Computed values

DFT-PBEsol predicts that Tl2InVF6 (Fm-3m) has a theoretical bandgap energy of 0.00 eV. DFT-PBEsol predicts that a 2D slab of ordered In0.5Ga0.5Se0.5Te0.5 has a theoretical bandgap energy of 1.72 eV. DFT-PBEsol predicts that PbZnSe2 (P3m1) has a theoretical bandgap energy of 0.48 eV. Measurements on BiSeI (Pnma) find a band gap of 1.31 eV (single crystal, optical measurement). PBE+D3(BJ) predicts that BiSeI (Pnma) has a theoretical bandgap energy of 1.48 eV. Experimentally, CuSbS2 (Pnma) has an optical gap of 1.5 eV (surface oxidised to antimony oxide, optical measurements). DFT-HSE06 predicts that CuSbS2 (copper antimony disulfide) (Pnma) has a theoretical bandgap energy of 1.50 eV. GLLB-SC predicts that AlBN2 (P3m1) (under biaxial strain of +2% in the (0001) plane) has a theoretical bandgap energy of 6.84 eV. DFT-HSE06 gives SrCaTiSnO6 (P4mm) a theoretical bandgap energy of 3.24 eV. HSE06+D3(BJ) predicts that InGa3Te2Se2 (P3m1) (-4.5% biaxial strain in the (0001) plane) (remark: doubtful: the step to a band edge, which was taken from another method's bands, may not hold here) has a theoretical bandgap energy of 0.58 eV. TPSS gives Ba2AgSb (Fm-3m) a theoretical bandgap energy of 0.21 eV. B3LYP gives β-germanium nitride (ε_[1-100] = +1.5%, uniaxial) a theoretical bandgap energy of 3.95 eV. DFT (LDA) predicts that CrMnP2S6 (C2) (under biaxial strain of +0.5% in the (001) plane) has a theoretical bandgap energy of 0.00 eV. GFN1-xTB (tight binding) gives NbMoS3Se (P3m1) (under biaxial strain of +3.6% in the (0001) plane) a theoretical bandgap energy of 0.00 eV.